Q: What does HSE03 give for monteponite (CdO)?
A: The computed electronic band gap is 0.7 eV.
In the lab, it shows a band gap of 0.8 eV.